DFT results

When Ag3 Ta1 [I4/mmm] (fixed TaPd3 cell) is calculated with r2SCAN, the calculated bandgap is 0.00 eV. When antiperovskite Ba3SnO [Pm-3m] (+3% uniaxial strain along [001]) is calculated with PBEsol, the energy difference ΔE with respect to the unstrained lattice is 5.213 meV/atom and the longitudinal stress in uniaxial tension (+) or compression (−) is 1.824 GPa. When Ag3 Bi1 Ca3 P2 [P-6] is calculated with PBEsol (remark: without LO-TO splitting), the highest phonon wavenumber at q = 0 (without LO–TO splitting) is 239 cm-1. We ran HSE06 on Ir1 Pd3 Y2 [R-3m] and found that its DOS near EF (about ±0.2 eV) is 0.594 states/eV per atom. We ran PBE0 on Pb2 Se1 Sn2 Te3 [C2/m] and found that its calculated bandgap is 0.70 eV. When R-Nb2O5 [C2/m] (+2% biaxial strain in the (010) plane, other dimensions held) is calculated with r2SCAN, the directional harmonic mean hole mass ⟨1/mh*⟩⁻¹ is 1.996 mₑ, the energy difference ΔE with respect to the unstrained lattice is 10.67 meV/atom and the average in-plane stress (tensile positive) is 6.109 GPa. When SrGaAlSe4 [P4/nbm] is calculated with r2SCAN, the formation energy from the elements is -1.35 eV per atom. When Ag3 La1 Si2 Zn1 [Amm2] is calculated with PBEsol, the formation energy from the elements is -0.37 eV per atom. When bismuth tantalate [I41/amd] is calculated with HSE06+BSE, the reflectance at 589 nm is 16.43 % and the refractive index n (λ = 589 nm) is 2.364. When Cd1 Cl6 Cs1 Y1 [P312] is calculated with MS2 (remark: doubtful: it includes the strain energy of another functional's geometry), the formation energy from the elements is -2.02 eV per atom. When KHCl2 [P21/m] is calculated with rev-vdW-DF2, the ⟨d⟩ from the K site to its 9 NNs is 3.171 angstrom. When Al1 Au6 Pd1 [I4/mmm] is calculated with r2SCAN, the elastic tensor component C33 is 175.0 GPa, the elastic tensor component C44 is 34.02 GPa, the Hill-averaged Poisson ratio is 0.410, the longitudinal wave speed cL in a polycrystal is 3.460 km s⁻¹, the aggregate shear-wave velocity VS is 1.353 km s⁻¹ and the Debye temperature from elastic constants is 178.5 K. We ran B3LYP on MnSn2O2Cl2 [C2/m] (spins parallel) and found that its calculated bandgap is 3.86 eV. When C2H6Hg [P21/c] is calculated with r2SCAN+D3(BJ)-ATM, the calculated bandgap is 4.40 eV. When Bi2 O2 Se3 Sr2 [C2/m] (+3% equibiaxial strain in (001)) is calculated with PBEsol, the energy difference ΔE with respect to the unstrained lattice is 11.18 meV/atom and the average in-plane stress (tensile positive) is 2.392 GPa. When Ba2LaRuO6 [R-3] (+2% uniaxial strain along [0001]) is calculated with r2SCAN+SOC, the largest single-site spin moment (m_max) is 2.086 μB and the maximum absolute m_orb over all atomic sites is 0.023 μB. As measured, unstrained Ba2LaRuO6 (P-1) has an ordered moment of 1.96 μB (powder, for Ru, neutron diffraction). When Nb1 Se8 W3 [P-6m2] is calculated with HSE06+D3(BJ), the calculated bandgap is 0.00 eV. We ran r2SCAN on CsCl-type PdAl and found that its ρ_calc is 7.792 g cm⁻³, its mean nearest-neighbour (NN) spacing is 2.643 angstrom, its lattice constant a is 3.052 angstrom and its ⟨d⟩ from the Al site to its 8 NNs is 2.643 angstrom. Experimentally, it has a density of 7.812 g/cm³ (cubic, phase stable above 1128 K, X-ray) and a = 3.046 Å (CsCl type (B2), high-temperature form, X-ray diffraction). We ran TPSS on Ca1 Zn1 [Pm-3m] and found that its DOS near EF (about ±0.4 eV) is 0.690 states/eV per atom. When Ge4 Pd1 Ru7 [P-3m1] is calculated with HISS, the DOS near EF (about ±0.4 eV) is 0.246 states/eV per atom, the spin polarization near the Fermi level is 34.66 % and the largest single-site spin moment (m_max) is 2.323 μB. We ran PBEsol on Cu1 Ga1 O6 Ti2 [R3] and found that its electron effective mass is 2.72 mₑ. We ran PBEsol on C1 N4 Si2 [Aea2] (-1.5% equibiaxial strain in (010)) and found that its directional harmonic mean hole mass ⟨1/mh*⟩⁻¹ is 2.123 mₑ, its energy difference ΔE with respect to the unstrained lattice is 3.173 meV/atom and its average in-plane stress (tensile positive) is -2.540 GPa. When Ag3 Nb1 [P4/nmm] (uniaxially strained by -0.5% along [001]) is calculated with HSE06, the DOS near EF (about ±0.2 eV) is 0.375 states/eV per atom. When Ge1 Pd1 Si1 [Pnma] is calculated with LDA, the DOS near EF (about ±0.4 eV) is 0.281 states/eV per atom.